Calculated properties

Task: estimate the PBEsol result for Sb substituting for Sn in SnSi5C6 (R3) (1 in 4).
Answer: lattice parameter along the a axis 5.470 angstrom, unit-cell edge length c 15.53 angstrom, doped-site bond distance d_avg, averaged over the 4 nearest neighbours 2.107 angstrom and change in average atomic volume 0.113 %

Q: What does PBE give for Al₂GaAsSb₂ (P1)?
A: The lattice parameter along the a axis is 4.291 angstrom, the unit-cell parameter b is 7.418 angstrom and the unit-cell edge length c is 11.33 angstrom.

Q: What does PBE+D3(BJ) give for VInSe₄ (P2/m)?
A: The lattice parameter along the a axis is 5.621 angstrom, the unit-cell parameter b is 3.491 angstrom, the unit-cell edge length c is 6.739 angstrom, the crystallographic density Dx is 6.058 g/cm^3, the avg. NN distance rNN is 2.529 angstrom and the cell angle beta (conventional cell) is 93.29 deg.

Task: estimate the PBE result for Nb₂TaC₃ (Immm).
Answer: lattice parameter along the a axis 3.167 angstrom, unit-cell parameter b 4.471 angstrom, unit-cell edge length c 9.505 angstrom, crystallographic density Dx 9.939 g/cm^3, avg. NN distance rNN 2.231 angstrom and shortest nearest-neighbor distance 2.227 angstrom

Q: What does PBEsol give for GaFeMnAs (P2₁)?
A: The lattice parameter along the a axis is 4.640 angstrom, the unit-cell parameter b is 4.628 angstrom, the unit-cell edge length c is 4.686 angstrom, the crystallographic density Dx is 8.439 g/cm^3, the avg. NN distance rNN is 2.351 angstrom and the cell angle beta (conventional cell) is 92.27 deg.

Task: estimate the r2SCAN result for C substituting for N (C_N) (site 6 of 8) in GeSi₅N₈ (Pm) (1 in 24).
Answer: lattice parameter along the a axis 7.684 angstrom, unit-cell parameter b 2.946 angstrom, unit-cell edge length c 7.683 angstrom, doped-site bond distance d_avg, averaged over the 3 nearest neighbours 1.824 angstrom and change in average atomic volume 0.891 %

Q: What does rev-vdW-DF2 give for Nb substituting for W (Nb_W) in MoWS₃Se (P3m1) (1 in 4)?
A: The lattice parameter along the a axis is 3.228 angstrom, the unit-cell edge length c is 12.37 angstrom, the doped-site bond distance d_avg, averaged over the 6 nearest neighbours is 2.454 angstrom and the change in average atomic volume is 0.243 %.

Q: What does PBEsol give for C substituting for N (C_N) (site 3 of 3) in ZrHf₄N₅ (C2/m) (1 in 15)?
A: The lattice parameter along the a axis is 5.520 angstrom, the unit-cell parameter b is 3.189 angstrom, the unit-cell edge length c is 13.18 angstrom, the doped-site bond distance d_avg, averaged over the 6 nearest neighbours is 2.232 angstrom and the change in average atomic volume is 0.572 %.

Q: What does PBE give for NiTi₇Si₈ (Cm)?
A: The lattice parameter along the a axis is 9.929 angstrom, the unit-cell parameter b is 7.232 angstrom and the unit-cell edge length c is 6.576 angstrom.

Q: What does PBE give for Cd substituting for In (Cd_In) in Ga₂InBP₄ (P3m1) (1 in 4)?
A: The lattice parameter along the a axis is 3.758 angstrom, the unit-cell edge length c is 12.83 angstrom, the doped-site bond distance d_avg, averaged over the 4 nearest neighbours is 2.492 angstrom and the change in average atomic volume is -0.899 %.

Task: estimate the PBEsol result for Co substituting for Cu (Co_Cu) in SnCu₃ (P6₃/mmc) (8.33% Co).
Answer: lattice parameter along the a axis 5.462 angstrom, unit-cell edge length c 4.264 angstrom, doped-site bond distance d_avg, averaged over the 12 nearest neighbours 2.667 angstrom and change in average atomic volume -1.256 %

Q: What does PBE give for fluorite-type CoSi₂?
A: The lattice parameter along the a axis is 5.372 angstrom, the crystallographic density Dx is 4.933 g/cm^3, the avg. NN distance rNN is 2.326 angstrom and the shortest nearest-neighbor distance is 2.326 angstrom.
In experiments on it, a = 5.37 Å (CaF2 type) and the density is 4.9 g/cm³ (300 K).

Task: estimate the PBE+D3(BJ) result for hexagonal GaTe (P6₃/mmc).
Answer: lattice parameter along the a axis 4.084 angstrom, unit-cell edge length c 16.64 angstrom, crystallographic density Dx 5.454 g/cm^3, avg. NN distance rNN 2.563 angstrom and average layer-to-layer distance 8.320 angstrom
Measurements on it find a = 4.06, c = 16.96 Å (GaS type). Measurements on GaTe (monoclinic, C2/m) find a density of 5.44 g/cm³.

Task: estimate the PBEsol result for Pb substituting for In (Pb_In) in cubic InAs (F-43m) (25% Pb).
Answer: lattice parameter along the a axis 6.204 angstrom, doped-site bond distance d_avg, averaged over the 4 nearest neighbours 2.780 angstrom and change in average atomic volume 5.658 %

Task: estimate the PBEsol result for Cd substituting for Al (Cd_Al) in 3R-AlCuO₂ (1 in 7).
Answer: lattice parameter along the a axis 2.927 angstrom, unit-cell edge length c 16.92 angstrom, doped-site bond distance d_avg, averaged over the 6 nearest neighbours 2.210 angstrom and change in average atomic volume 5.336 %

Task: estimate the PBEsol result for Nb substituting for Zr (Nb_Zr) (site 2 of 2) in Zr₃HfO₈ (Pmm2) (1 in 6).
Answer: lattice parameter along the a axis 3.573 angstrom, unit-cell parameter b 7.144 angstrom, unit-cell edge length c 5.148 angstrom, doped-site bond distance d_avg, averaged over the 4 nearest neighbours 2.008 angstrom and change in average atomic volume -0.646 %

Task: estimate the r2SCAN result for W₂Zr₂C₃ (R3m).
Answer: lattice parameter along the a axis 3.166 angstrom and unit-cell edge length c 30.69 angstrom

Task: estimate the r2SCAN result for cubic perovskite ZrCaO₃.
Answer: lattice parameter along the a axis 4.115 angstrom
Measurements on it find a = 4.02 Å (diffraction).

Task: estimate the PBE result for Mg₃P₂ (Ia-3).
Answer: lattice parameter along the a axis 12.06 angstrom
Measurements on it find a = 12.01 Å (Mn2O3 type).

Q: What does PBEsol give for Al substituting for Si (Al_Si) in ScLuSi₂O₇ (C2) (1 in 8)?
A: The lattice parameter along the a axis is 6.560 angstrom, the unit-cell parameter b is 8.704 angstrom, the unit-cell edge length c is 4.755 angstrom, the doped-site bond distance d_avg, averaged over the 4 nearest neighbours is 1.756 angstrom and the change in average atomic volume is 1.122 %.

Task: estimate the PBEsol result for In substituting for Si (In_Si) in MnP-type PtSi (25% In).
Answer: lattice parameter along the a axis 5.758 angstrom, unit-cell parameter b 3.609 angstrom, unit-cell edge length c 6.133 angstrom, doped-site bond distance d_avg, averaged over the 8 nearest neighbours 2.761 angstrom and change in average atomic volume 6.965 %

Q: What does PBE give for MgSrF₄ (Cmc2₁)?
A: The lattice parameter along the a axis is 3.979 angstrom, the unit-cell parameter b is 14.79 angstrom, the unit-cell edge length c is 5.693 angstrom, the crystallographic density Dx is 3.727 g/cm^3, the avg. NN distance rNN is 2.076 angstrom and the shortest nearest-neighbor distance is 1.970 angstrom.
As measured, MgSrF4 (Cmcm) has a density of 3.9 g/cm³ (X-ray density, X-ray powder diffraction).

Task: estimate the PBEsol result for TiTa₂C₃ (P-3m1).
Answer: lattice parameter along the a axis 3.111 angstrom and unit-cell edge length c 7.597 angstrom

Q: What does PBE give for chalcopyrite AlAgSe₂?
A: The lattice parameter along the a axis is 6.031 angstrom and the unit-cell edge length c is 11.12 angstrom.
In experiments on it, a = 5.96 Å (chalcopyrite, 300 K).